Calculated properties

formula & symmetry & case & functional & remark & basal-plane resistivity due to electron-phonon scattering at 300 K [uOhm cm] & phonon resistivity ρ$_{ph}$ parallel to c at T = 300 K [uOhm cm] & electron-phonon coupling constant λ & electron mean free path λ (300 K) [nm] & measured \\
\hline
TiHfSb & I4mm & - & DFT-r2SCAN & - & 74.28 & 43.80 & 0.435 & 2.796 & - \\
Hf$_3$ZrC$_4$ & #123 & - & DFT-r2SCAN & - & 15.77 & 14.77 & 0.192 & 22.29 & - \\
Au$_4$Sc & #87 & - & DFT-PBEsol & - & 9.741 & 9.369 & 0.181 & 18.72 & - \\
Mg$_3$TaRh$_4$ & #166 & - & DFT-r2SCAN & - & 8.917 & 11.81 & 0.124 & 20.99 & - \\
BaCuAlSi2 & I-4m2 & - & DFT-PBEsol & - & 37.21 & 59.54 & 0.378 & 7.386 & - \\
LaAuAgGe$_2$ & #119 & - & DFT-r2SCAN & - & 22.04 & 20.55 & 0.379 & 9.854 & - \\
Ti4AuC2S & P-6m2 & - & DFT-r2SCAN & - & 64.16 & 92.10 & 1.577 & 3.072 & - \\
CdNi2Ga & P4/mmm & on the lattice of MgNi2Ga & DFT-PBEsol & - & 7.708 & 10.00 & 0.320 & 11.37 & - \\
vanadium phosphide & #187 & - & DFT-r2SCAN & - & 33.45 & 16.97 & 0.124 & 13.39 & - \\
Ba$_2$CuN$_2$ & #139 & - & DFT-r2SCAN & - & 27.70 & 4470 & 0.272 & 5.162 & - \\
SrCdSi & #119 & at the lattice parameters of SrAgSi & DFT-r2SCAN & - & 45.65 & 156.8 & 0.397 & 4.758 & - \\
V$_4$AgAlC$_2$ & #187 & - & DFT-r2SCAN & - & 25.62 & 82.25 & 0.311 & 5.547 & - \\
rock-salt LaO & Fm-3m & +3% biaxial strain in the (001) plane, other dimensions held & DFT-PBEsol & - & 20.31 & 19.14 & 0.667 & 4.812 & unstrained LaO (Fm-3m): electron–phonon coupling constant 0.68 (polycrystal, by McMillan's formula, McMillan equation); unstrained LaO (NaCl type, Fm-3m): resistivity 270 μΩ cm (300 K) \\
BaAl$_2$H$_2$ & #164 & at the lattice parameters of BaGa$_2$H$_2$ & DFT-r2SCAN & doubtful & 25.79 & 39.73 & 0.086 & 34.90 & - \\
BaIr$_2$P$_2$ & #139 & - & DFT-PBEsol & - & 36.99 & 35.12 & 0.573 & 4.249 & - \\
Ru$_4$RhAg & #187 & - & DFT-r2SCAN & - & 12.50 & 25.67 & 0.461 & 5.074 & - \\